First-principles data

r2SCAN predicts that Co2NiIn (P4/mmm, #123) has a minimum optical phonon frequency ω_min at the Γ point (imaginary modes negative) of 119.5 cm⁻¹.
LDA predicts that In3AlNAs3 (R3m) has a DOS within ~0.2 eV of EF of 0.098 states/eV per atom.
HSE06 predicts that Sr4As2O (I4mm, #107) has a calculated energy gap of 1.8 eV.
r2SCAN predicts that Pt5NiGeSi2 (I-4m2, #119) has an a of 3.913 Å, a c-axis length of 18.12 Å, a crystal density of 13.93 g/cc and an average nearest-neighbour interatomic distance of 2.441 Å.
PET-MAD-S 1.6+D3(BJ) (machine-learned potential) gives BeHg3Se2Te2 (Cmm2, #35) a mean atomic volume of 28 A^3/atom.
r2SCAN predicts that Ti4B3C (Pm-3m, #221) (lattice fixed to that of Hf4B3C) has a DOS within ~0.2 eV of EF of 0.588 states/eV per atom.
SevenNet-l3i5 (machine-learned potential) gives AcCuTeO6 (P312) a C44 of 54.18 GPa, an isotropic Poisson ratio (VRH) of 0.337, a longitudinal sound velocity vl (polycrystalline) of 5.031 km/s, a polycrystalline transverse sound velocity of 2.494 km/s and a θD from the mean sound velocity of 346.4 K.
r2SCAN predicts that Zr3TaSn2 (P-3m1, #164) has a C33 of 213.0 GPa, a C44 of 34.37 GPa, an isotropic Poisson ratio (VRH) of 0.354, a longitudinal sound velocity vl (polycrystalline) of 4.468 km/s, a polycrystalline transverse sound velocity of 2.125 km/s and a θD from the mean sound velocity of 256.8 K.
HSE06 predicts that InGa4P3Sb2 (Imm2, #44) (uniaxial strain ε = +1.6% along [001]) has a calculated minimum direct band gap of 0.727 eV, a strain energy of 1.510 meV atom⁻¹ and a uniaxial stress (tension positive) of 1.263 GPa.
TPSS gives ZrAuCuIn (F-43m, #216) (lattice fixed to that of ZrRhCuIn) a DOS within ~0.2 eV of EF of 0.354 states/eV per atom and an average vF of 6.389 10⁵ m/s.
r2SCAN predicts that Pt7Pb (Fm-3m) (+2% biaxial strain in the (110) plane, other dimensions held) has a mean in-plane stress (negative in compression) of 8.576 GPa.
As measured, unstrained MnGe (B20 cubic, P213) has an ordered moment of 1.83 μB (for Mn, 10 K, neutron powder diffraction). PBEsol predicts that MnGe (P213) (+3% uniaxial strain along [001]) has a DOS within ~0.2 eV of EF of 0.628 states/eV per atom, a spin polarization around the Fermi energy of 7.51 %, a highest spin magnetic moment among all atomic sites of 2.036 Bohr magnetons, a strain energy of 7.778 meV atom⁻¹ and a uniaxial stress (tension positive) of 6.534 GPa.
CAM-B3LYP gives Cs2CdGeTe4 (I-42m, #121) a calculated energy gap of 4.2 eV.
PBEsol gives MnRhCoGe (F-43m, #216) a DOS within ~0.2 eV of EF of 0.278 states/eV per atom, an average vF of 5.868 10⁵ m/s, a spin polarization around the Fermi energy of 86.64 %, a Hill shear modulus of 79.90 GPa, a Hill Young's modulus EH of 213.7 GPa and a C11 of 285.2 GPa.
Measurements on Bi2Te2S (R-3m) find a volume of 32.29 Å³/atom (diffraction). SevenNet-l3i5+D3(BJ) (machine-learned potential) gives tetradymite (Bi2Te2S) (R-3m, #166) a mean atomic volume of 30 A^3/atom.
r2SCAN gives Pt5PdGe3 (Amm2, #38) a crystal density of 15.59 g/cc, an average nearest-neighbour interatomic distance of 2.495 Å, an a of 3.547 Å, a unit-cell parameter b of 11.71 Å, a c-axis length of 6.665 Å and a mean distance d_avg of the 12 nearest atoms from the Pd site of 2.803 Å.